Crystal; Space group; Case; Method; Result; lab value
trigonal PbSi₃Ge₄; P3m1, no. 156; -; GFN1-xTB (tight binding); "elastic stiffness coefficient c33 104.1 GPa; elastic stiffness coefficient c44 20.17 GPa"; -
trigonal TiSeTe; P3m1, no. 156; -; DFT-LDA; "elastic stiffness coefficient c33 66.92 GPa; elastic stiffness coefficient c44 22.63 GPa"; -
tetragonal ordered ZnS₀.₅Te₀.₅; P4̄m2, no. 115; -; PBE+D3; "elastic stiffness coefficient c33 80.42 GPa; elastic stiffness coefficient c44 35.84 GPa; Hill-averaged Poisson ratio 0.306; longitudinal sound velocity vl (polycrystalline) 4.348 km s⁻¹; transverse sound velocity vt of the polycrystalline aggregate 2.301 km s⁻¹; θD^el 266.4 K"; -
CdZnTe2; P3m1; -; DFT (PBEsol); "elastic stiffness coefficient c33 87.54 GPa; elastic stiffness coefficient c44 15.01 GPa; Hill-averaged Poisson ratio 0.325; longitudinal sound velocity vl (polycrystalline) 3.437 km s⁻¹; transverse sound velocity vt of the polycrystalline aggregate 1.749 km s⁻¹; θD^el 186.2 K"; -
Ce2TiO6; P-3m1; -; DFT (PBEsol); "elastic stiffness coefficient c33 283.0 GPa; elastic stiffness coefficient c44 116.4 GPa; Hill-averaged Poisson ratio 0.321; longitudinal sound velocity vl (polycrystalline) 6.844 km s⁻¹; transverse sound velocity vt of the polycrystalline aggregate 3.516 km s⁻¹; θD^el 515.2 K"; -
rhombohedral ScLiF₄; R3̄m, no. 166; -; DFT (PBE); "elastic stiffness coefficient c33 75.76 GPa; elastic stiffness coefficient c44 31.27 GPa; Hill-averaged Poisson ratio 0.339; longitudinal sound velocity vl (polycrystalline) 5.509 km s⁻¹; transverse sound velocity vt of the polycrystalline aggregate 2.720 km s⁻¹; θD^el 402.7 K"; -
tetragonal ZrGeO₄; I4̄m2, no. 119; -; DFT (PBE); "elastic stiffness coefficient c33 231.1 GPa; elastic stiffness coefficient c44 38.18 GPa; Hill-averaged Poisson ratio 0.356; longitudinal sound velocity vl (polycrystalline) 6.848 km s⁻¹; transverse sound velocity vt of the polycrystalline aggregate 3.241 km s⁻¹; θD^el 461.9 K"; -
rhombohedral SnMg₂SiO₆; R3, no. 146; -; DFT (r2SCAN); "elastic stiffness coefficient c33 279.4 GPa; elastic stiffness coefficient c44 85.60 GPa; Hill-averaged Poisson ratio 0.256; longitudinal sound velocity vl (polycrystalline) 8.029 km s⁻¹; transverse sound velocity vt of the polycrystalline aggregate 4.601 km s⁻¹; θD^el 707.7 K"; -
wurtzite InP; P63mc; -; DFT (PBE); "elastic stiffness coefficient c33 121.8 GPa; elastic stiffness coefficient c44 26.17 GPa; Hill-averaged Poisson ratio 0.280; theoretical Vickers hardness (Hv, empirical model) 4.731 GPa; longitudinal sound velocity vl (polycrystalline) 4.715 km s⁻¹; transverse sound velocity vt of the polycrystalline aggregate 2.608 km s⁻¹"; "InP (F-43m): Poisson's ratio 0.292 (isotropic average of measured elastic constants), transverse speed of sound 3.1 km/s; InP (zinc blende, F-43m): microindentation hardness 430 kgf/mm² (20 g load, PMT-3 microhardness tester); InP (zincblende, F-43m): longitudinal speed of sound 5.13 km/s (300 K)"
wurtzite ZnTe; -; -; revPBE; "elastic stiffness coefficient c33 82.78 GPa; elastic stiffness coefficient c44 17.72 GPa; Hill-averaged Poisson ratio 0.278; longitudinal sound velocity vl (polycrystalline) 3.605 km s⁻¹; transverse sound velocity vt of the polycrystalline aggregate 2.000 km s⁻¹; θD^el 212.7 K"; "ZnTe (F-43m): Poisson's ratio 0.3 (isotropic average of measured elastic constants), longitudinal speed of sound 3.8 km/s (298 K); ZnTe (sphalerite, F-43m): Debye temperature 226 K (0 K)"
tetragonal ZrTiBa₂O₆; P4/mmm, no. 123; at the lattice parameters of Ba₂HfZrO₆; DFT (r2SCAN); "elastic stiffness coefficient c33 226.7 GPa; elastic stiffness coefficient c44 96.38 GPa; Hill-averaged Poisson ratio 0.211; longitudinal sound velocity vl (polycrystalline) 6.569 km s⁻¹; transverse sound velocity vt of the polycrystalline aggregate 3.974 km s⁻¹; θD^el 533.6 K"; -
CdCl2; R-3m; -; optB88-vdW; "elastic stiffness coefficient c33 26.79 GPa; elastic stiffness coefficient c44 7.75 GPa; Hill-averaged Poisson ratio 0.305"; -
CdI2-type MgI₂; P3̄m1, no. 164; -; PBEsol+D3; "elastic stiffness coefficient c33 28.27 GPa; elastic stiffness coefficient c44 7.99 GPa; Hill-averaged Poisson ratio 0.251"; -
tetragonal GaSc₂N₃; I4/mmm, no. 139; at the lattice parameters of Sc₂InN₃; DFT (PBEsol); "elastic stiffness coefficient c33 196.3 GPa; elastic stiffness coefficient c44 140.6 GPa; Hill-averaged Poisson ratio 0.189; longitudinal sound velocity vl (polycrystalline) 7.681 km s⁻¹; transverse sound velocity vt of the polycrystalline aggregate 4.755 km s⁻¹; θD^el 687.9 K"; -
tetragonal ordered YAl₂.₅In₀.₅; I4/mmm, no. 139; -; DFT (PBE); "elastic stiffness coefficient c33 146.2 GPa; elastic stiffness coefficient c44 54.29 GPa; Hill-averaged Poisson ratio 0.188; longitudinal sound velocity vl (polycrystalline) 5.758 km s⁻¹; transverse sound velocity vt of the polycrystalline aggregate 3.569 km s⁻¹; θD^el 429.6 K"; -
Li5HfNAs2; P4/mmm; -; DFT (r2SCAN); "elastic stiffness coefficient c33 226.5 GPa; elastic stiffness coefficient c44 41.71 GPa; Hill-averaged Poisson ratio 0.201; longitudinal sound velocity vl (polycrystalline) 5.403 km s⁻¹; transverse sound velocity vt of the polycrystalline aggregate 3.304 km s⁻¹; θD^el 441.2 K"; -
AlB2-type HfB2; P6/mmm; -; DFT (r2SCAN); "elastic stiffness coefficient c33 467.0 GPa; elastic stiffness coefficient c44 273.5 GPa; Hill-averaged Poisson ratio 0.133; longitudinal sound velocity vl (polycrystalline) 7.315 km s⁻¹; transverse sound velocity vt of the polycrystalline aggregate 4.759 km s⁻¹; θD^el 724.5 K"; Poisson's ratio 0.12 (298 K), Debye temperature 499 K (calorimetric, low temperature, acoustic modes only convention, low-temperature heat capacity)
tetragonal ZnCd₂Te₃; I4̄m2, no. 119; -; DFT (r2SCAN); "elastic stiffness coefficient c33 58.72 GPa; elastic stiffness coefficient c44 22.93 GPa; Hill-averaged Poisson ratio 0.325; longitudinal sound velocity vl (polycrystalline) 3.406 km s⁻¹; transverse sound velocity vt of the polycrystalline aggregate 1.734 km s⁻¹; θD^el 180.9 K"; -
rhombohedral ZnSiS₃; R3c, no. 161; -; DFT (PBE); "elastic stiffness coefficient c33 124.5 GPa; elastic stiffness coefficient c44 16.57 GPa"; -
rhombohedral NbVLi₂O₆; R3̄, no. 148; at the lattice parameters of Li₂TaNbO₆; DFT (r2SCAN); "elastic stiffness coefficient c33 251.8 GPa; elastic stiffness coefficient c44 104.3 GPa; Hill-averaged Poisson ratio 0.166; longitudinal sound velocity vl (polycrystalline) 7.664 km s⁻¹; transverse sound velocity vt of the polycrystalline aggregate 4.849 km s⁻¹; θD^el 723.4 K"; -
trigonal AlGa₂Sb₃; P3m1, no. 156; -; DFT-LDA; "elastic stiffness coefficient c33 113.0 GPa; elastic stiffness coefficient c44 28.59 GPa"; -
hexagonal NbAs; P6̄m2, no. 187; -; PBE+D3(BJ)-ATM; "elastic stiffness coefficient c33 351.5 GPa; elastic stiffness coefficient c44 184.6 GPa"; -
InScN2; P4/mmm; -; revPBE; "elastic stiffness coefficient c33 249.7 GPa; elastic stiffness coefficient c44 126.0 GPa"; -
tetragonal ordered ZnS₀.₆Te₀.₄; I4̄m2, no. 119; -; PBEsol+D3(BJ); "elastic stiffness coefficient c33 81.24 GPa; elastic stiffness coefficient c44 28.55 GPa; Hill-averaged Poisson ratio 0.335; longitudinal sound velocity vl (polycrystalline) 4.447 km s⁻¹; transverse sound velocity vt of the polycrystalline aggregate 2.213 km s⁻¹; θD^el 262.2 K"; -